Simulation summary

- theta-Al₂O₃, at 1.5 GPa: r2SCAN computed minimum direct band gap 5.949 eV; vs expt.: Al2O3 (α, R-3c) at ambient pressure: band gap 8.8 eV (300 K)
- Sr₂LaNbO₆ in No. 225: optB88-vdW computed minimum direct band gap 2.996 eV
- HgSe in No. 160: Hartree-Fock computed minimum direct band gap 5.625 eV; vs expt.: HgSe (F-43m): band gap 0.0 eV (zero-gap material)
- Zr₃Pd₄As₄ in No. 121: HSE06 computed minimum direct band gap 1.141 eV, reciprocal of the direction-averaged inverse hole effective mass 0.276 mₑ
- Na₂ZnSiS₂Se₂ in No. 42, +1.2% (010) biaxial strain: r2SCAN computed minimum direct band gap 2.010 eV
- Al₃PAs₂ in No. 186, in the Ga₃PAs₂ lattice: HSEsol computed minimum direct band gap 2.652 eV
- Sc2S2Te in Immm, +3% biaxial strain in the (100) plane: HSE06 computed minimum direct band gap 2.149 eV
- ZnSiN₂ in No. 166, uniaxial strain ε = +1.5% along [0001]: DD-r²SCANH computed minimum direct band gap 4.567 eV
- ScGa₅N₆ in No. 115, in the ScAl₅N₆ lattice: r²SCAN50 computed minimum direct band gap 6.545 eV
- ScInS₂ in No. 166, (0001) biaxial strain, ε∥ = -1.5%, ε⊥ = 0: HSE06 computed minimum direct band gap 2.061 eV, E_strained − E_unstrained 4.436 meV atom⁻¹, mean biaxial stress (tension positive) -1.972 GPa
- BiSbOS₂ in No. 129, +3% (001) biaxial strain: HISS+SOC computed minimum direct band gap 0.690 eV
- hexagonal LiO in P63/mmc, +2% biaxial strain in the (11-20) plane: GLLB-SC computed minimum direct band gap 4.297 eV; vs expt.: unstrained LiO (P63/mmc): optical gap 3.0 eV (powder, 295 K, UV/Vis diffuse reflectance)
- BaSrSTe in R3m: rVV10 computed minimum direct band gap 1.965 eV
- FeS in P63/mmc: HSE06 (remark: doubtful) computed minimum direct band gap 1.057 eV; vs expt.: FeS (P-62c): band gap 0.1 eV (p-type)
- CdB₂TiO₆ in No. 148: GW (G₀W₀@r²SCAN) computed minimum direct band gap 5.021 eV
- NaAg₃ZrTe₄ in No. 215: HSE06 computed minimum direct band gap 2.760 eV, reciprocal of the direction-averaged inverse hole effective mass 0.515 mₑ, VRH shear modulus G 7.63 GPa, VRH Young's modulus 20.87 GPa, elastic tensor component C11 41.63 GPa, elastic tensor component C12 18.84 GPa